First-principles data

With PBEsol, we obtain for TaNbMo3 [Cm] (+2% uniaxial strain along [010]) an a-axis length of 10.01 Å, a b of 3.240 Å, a cell parameter along the c axis of 7.062 Å, a theoretical density of 11.46 g/cm³, an average nearest-neighbour interatomic distance of 2.744 Å and a shortest center-to-vertex distance in the Ta coordination polyhedron of 2.760 Å.
Calculations on TiMoSe2Te2 [P-6m2, No. 187] with PBE+D3(BJ) yield a mean atomic volume of 22.3 A^3/atom.
With MACE-MPA-0 (machine-learned potential), we obtain for CdZn4Se5 [I-4m2] (-3% uniaxial strain along [001], other dimensions held) a strain energy of 5.143 meV per atom and a σ_uniaxial (tensile > 0) of -2.226 GPa.
Calculations on MnCoNi2 [F-43m] with PBE yield a ⟨v_F⟩ of 1.538 10⁵ m/s, a DOS spin polarization near E_F of -63.72 % and a highest spin magnetic moment among all atomic sites of 3.120 Bohr magnetons.
Calculations on tetragonal PbTiO3 [P4mm] (+2% biaxial strain in the (110) plane) with PBE yield an a-axis length of 3.862 Å, a cell parameter along the c axis of 4.849 Å, a theoretical density of 6.961 g/cm³, an average nearest-neighbour interatomic distance of 1.993 Å, a shortest center-to-vertex distance in the O coordination polyhedron of 1.734 Å and a longest O–neighbour distance in the first coordination sphere of 2.005 Å. As measured, unstrained PbTiO3 (P4mm) has a density of 7.96 g/cm³. As measured, unstrained PbTiO3 (tetragonal perovskite, P4mm) has a = 3.896, c = 4.144 Å (298 K).
Calculations on K2LiVS4 [Fddd, No. 70] (+1% biaxial strain in the (001) plane) with PET-MAD-S 1.6 (machine-learned potential) yield a mean atomic volume of 26.1 A^3/atom.
Calculations on monoclinic HfO2 [P21/c, No. 14] with PET-OMat-S (machine-learned potential) yield a mean atomic volume of 11.7 A^3/atom. Experimentally, it has a volume of 11.53 Å³/atom (diffraction).
With MEAM (force field), we obtain for CsCl-type PtAl (+1.5% biaxial strain in the (001) plane) a strain energy of 2.640 meV per atom and a mean biaxial stress (tension positive) of 1.763 GPa.
Calculations on SbBN2 [Cm, No. 8] (on the lattice of AlBN2) with rVV10 (remark: doubtful: the result may have an error that comes from the set-up or the analysis) yield an average distance from the Sb site to its first coordination shell of 2.152 Å.
Calculations on Li2ZrTeO6 [R3, No. 146] with PBE yield a lowest q = 0 optical phonon frequency ν_opt (minus sign if imaginary) of 162.2 cm^-1, an average high-frequency dielectric constant of 4.362, a n_∞ (orientational average) of 2.088 and an optical birefringence (extraordinary minus ordinary) of 0.054.
Calculations on AgAu2N [P4/mmm, No. 123] with r2SCAN yield a computed E_g^dir of 0.681 eV.
Calculations on SnGeSi6 [R3m, No. 160] (+3.6% biaxial strain in the (0001) plane) with PBE yield a lowest q = 0 optical phonon frequency ν_opt (minus sign if imaginary) of 94.37 cm^-1.
With HSE06@PBE, we obtain for Pb2MoO5 [C2/m, No. 12] (+2% uniaxial strain along [100]) a computed band gap E_g of 3.89 eV. Measurements on unstrained Pb2MoO5 (C2/m) find a band gap of 4.25 eV (single crystal, optical absorption edge).
With MACE-MPA-0+D3(BJ) (machine-learned potential), we obtain for montroydite (HgO) [Pnma, No. 62] a mean atomic volume of 16.9 A^3/atom. Experimentally, it has a volume of 16.07 Å³/atom (diffraction).
Calculations on BaSe [Fm-3m, No. 225] (on the lattice of BaS) with PBE yield a computed band gap E_g of 1.78 eV. Experimentally, unstrained BaSe (NaCl type, Fm-3m) has a band gap of 3.42 eV (single crystal, 2 K, indirect, X conduction band to Γ valence band).
Calculations on Ba2PbHf3O9 [P4/mmm, No. 123] with MACE-MPA-0 (machine-learned potential) yield a mean atomic volume of 14.7 A^3/atom.
Calculations on V2S3Se [P3m1, No. 156] with PBE+D3(BJ) yield an a-axis length of 3.174 Å, a cell parameter along the c axis of 11.77 Å, a theoretical density of 4.481 g/cm³ and an average nearest-neighbour interatomic distance of 2.361 Å.
With rev-vdW-DF2, we obtain for W2SnMoSe4Te4 [Cm, No. 8] (+2% biaxial strain in the (100) plane) an a-axis length of 28.00 Å, a b of 3.550 Å, a cell parameter along the c axis of 6.200 Å, a theoretical density of 7.688 g/cm³, an average nearest-neighbour interatomic distance of 2.664 Å and a shortest center-to-vertex distance in the Mo coordination polyhedron of 2.591 Å.
Calculations on KLaHf2O6 [Amm2, No. 38] with SevenNet-l3i5 (machine-learned potential) (remark: without LO-TO splitting) yield a top zone-centre optical mode of 741 cm^-1.
Calculations on LaH2Cl [P6/mmm, No. 191] with PBE yield a bulk modulus of 46 GPa.
With PBE, we obtain for Fe4SnSi3 [R3, No. 146] (-0.5% uniaxial strain along [0001]) a mean atomic volume of 12.5 A^3/atom.
With SevenNet-0+D3(BJ) (machine-learned potential), we obtain for MgZr2O5 [Cmcm, No. 63] a lowest q = 0 optical phonon frequency ν_opt (minus sign if imaginary) of 81.98 cm^-1.
Calculations on CuInSe2 [P-4m2, No. 115] (at 2 GPa) with LDA yield a bulk modulus of 78 GPa. In the lab, CuInSe2 (chalcopyrite, I-42d) at ambient pressure shows a bulk modulus of 53.6 GPa.
With MACE-MPA-0 (machine-learned potential), we obtain for La2PtSiO6 [R-3, No. 148] a mean atomic volume of 12.7 A^3/atom.